Calculations on SnPtTe₄ (C2/m, #12) with PBEsol yield a heat of formation of -0.25 eV atom⁻¹. Calculations on Rh2O3(II)-type indium oxide with r2SCAN+D3(BJ)-ATM yield a heat of formation of -1.85 eV atom⁻¹. Measurements on In2O3 (Ia-3) find a formation enthalpy of -221.3 kcal/mol (298 K). Calculations on CdMnTe2 (P-3m1) with PET-OMat-S (machine-learned potential) yield a heat of formation of -0.18 eV atom⁻¹. With revPBE+D3(BJ), we obtain for ordered AlAs₀.₇₅P₀.₂₅ (P-43m, #215) a heat of formation of -0.39 eV atom⁻¹. With PBEsol, we obtain for CoCu (Pmmn, #59) a heat of formation of 0.12 eV atom⁻¹. With LDA, we obtain for Hf₃W₃C₅ (Cm, #8) (remark: doubtful: it includes the strain energy of another functional's geometry) a heat of formation of -0.59 eV atom⁻¹. Calculations on TiIn (P-6m2, #187) with PBE yield a heat of formation of -0.02 eV atom⁻¹. With PET-OMat-S+D3(BJ) (machine-learned potential), we obtain for hexagonal gallium(II) sulfide a heat of formation of -0.72 eV atom⁻¹. Experiment gives GaS (P63/mmc) a formation enthalpy of -210 kJ/mol (298 K). With PBE, we obtain for tin monophosphide (P-3m1, #164) a heat of formation of -0.01 eV atom⁻¹. Calculations on HfTiO4 (Pc) with r²SCAN (remark: doubtful: it includes the strain energy of another functional's geometry) yield a heat of formation of -3.55 eV atom⁻¹. When HfTiO4 (orthorhombic alpha-PbO2 type, disordered, Pbcn) is measured, the formation enthalpy is -2034 kJ/mol (powder, 298 K, oxide-melt solution calorimetry with tabulated oxide enthalpies). Calculations on Sr2GaTaO6 (P4/mcc) with r²SCAN (remark: doubtful: it includes the strain energy of another functional's geometry) yield a heat of formation of -3.01 eV atom⁻¹. Calculations on Cs2PdF6 (Fm-3m) with PET-MAD-S 1.6 (machine-learned potential) yield a heat of formation of -2.38 eV atom⁻¹. Calculations on In₃NPAs (Cm, #8) with MACE-MPA-0+D3(BJ) (machine-learned potential) yield a heat of formation of -0.07 eV atom⁻¹. With SevenNet-l3i5 (machine-learned potential), we obtain for MgCdZn₂O₄ (Pm, #6) a heat of formation of -1.61 eV atom⁻¹. With BLYP, we obtain for BaSrHf2O6 (I-42m) a heat of formation of -3.50 eV atom⁻¹. Calculations on a sheet of MgH4ZnO4 (P2/m) (1 layer) with MACE-MPA-0+D3(BJ) (machine-learned potential) yield a heat of formation of -1.59 eV atom⁻¹. With LDA, we obtain for Y₂TaNbO₈ (P1, #1) (remark: doubtful: it includes the strain energy of another functional's geometry) a heat of formation of -3.55 eV atom⁻¹. With PBEsol, we obtain for ordered Ge₁.₅Si₁.₅N₄ (Pm, #6) (remark: doubtful: it includes the strain energy of another functional's geometry) a heat of formation of -0.64 eV atom⁻¹. Calculations on AuPdZn2 (Fm-3m) with PBEsol (remark: doubtful: it includes the strain energy of another functional's geometry) yield a heat of formation of -0.37 eV atom⁻¹. With PBEsol, we obtain for Ta₃SbO₈F₄ (Fmmm, #69) a heat of formation of -2.55 eV atom⁻¹. Calculations on CaGa₂ (P6₃/mmc, #194) with PET-OMat-S (machine-learned potential) yield a heat of formation of -0.51 eV atom⁻¹. When it is measured, the formation enthalpy is -116 kJ/mol (give or take 0.05, at 298 K, by liquid-gallium solution calorimetry). With PBE+D3(BJ), we obtain for Al₆As₄SbP (Cm, #8) (remark: doubtful: it includes the strain energy of another functional's geometry) a heat of formation of -0.36 eV atom⁻¹. Calculations on TaCrAlC (P-3m1, #164) with r²SCAN yield a heat of formation of -0.29 eV atom⁻¹. Calculations on TiTaC₂ (R-3m, #166) with PBE (remark: doubtful: it includes the strain energy of another functional's geometry) yield a heat of formation of -0.82 eV atom⁻¹. With LDA, we obtain for CSi₃ (R3m, #160) (remark: doubtful: it includes the strain energy of another functional's geometry) a heat of formation of 0.28 eV atom⁻¹. Calculations on W₂Mo₂S₇Se (Pm, #6) with PET-OMAD-S+D3(BJ) (machine-learned potential) yield a heat of formation of -1.01 eV atom⁻¹. With LDA, we obtain for CuSnO₂ (P4mm, #99) a heat of formation of -1.03 eV atom⁻¹. Calculations on CeIr₃ (R-3m, #166) with LDA yield a heat of formation of -0.54 eV atom⁻¹. With PBE, we obtain for LiRuGa₂ (Fm-3m, #225) a heat of formation of -0.34 eV atom⁻¹. Calculations on InGaAsSb (Cm) with PBEsol yield a heat of formation of -0.12 eV atom⁻¹. Calculations on KNaTaNbO₆ (F-43m, #216) with PBEsol yield a heat of formation of -2.67 eV atom⁻¹. With PET-OMat-S (machine-learned potential), we obtain for TiAsI (P3m1) (remark: doubtful: it includes the strain energy of another functional's geometry) a heat of formation of -0.58 eV atom⁻¹.